When GaMn3 (I4/mmm) at ambient pressure is measured, the ordered moment is 3 μB (powder, for Mn, neutron diffraction). DFT-PBEsol gives cubic Heusler GaMn3 (4 GPa) a DOS near EF (about ±0.2 eV) of 1.369 states/eV per atom, an average electron speed at the Fermi level of 1.586 10⁵ m/s, a DOS spin polarization near EF of 34.14 %, a maximum local spin moment of 1.123 μ_B and a H − H(P63/mmc) of -3.23 meV per atom. GFN1-xTB (tight binding) predicts that Ti3NbC2N2 in R3m (-4.5% uniaxial strain along [11-20], other dimensions held) has a strain-induced change in total energy of 26.39 meV per atom and a uniaxial normal stress (compression negative) of -22.70 GPa.